Simulation summary

germanium difluoride (P212121, #19) / r2SCAN+rVV10 / calculated Eg (direct) 4.75 eV
CaNb2O4 (Cmcm), (130) surface / DFT (r2SCAN) / E_vac − EF 2.4 eV
FeAlCrO4(110) (P4122, #91) / RPBE / adsorption energy of intact CO2 (RPBE) -0.07 eV
Ba7Sr16Fe16SnN32 (P1, #1) / DFT (r2SCAN) / average volume per atom 19 Å^3/atom
TiPd6Ge (Fm-3m) / DFT (r2SCAN) / magnetic moment per atom 0.0 μB per atom
RbTaMoO6 (Ima2, #46) / DFT (r2SCAN) / average volume per atom 16 Å^3/atom
Gd2LuMg2Si3O11N (I-4, #82) / an estimate of Ce³⁺'s light (PBEsol ΔSCF and a learned potential's force constants, scaled to measurement) / estimated Eem (Ce³⁺, 5d→4f) 1.69 eV
BaWS4 (I41/acd) / DFT (r2SCAN) / bulk elastic modulus 20 GPa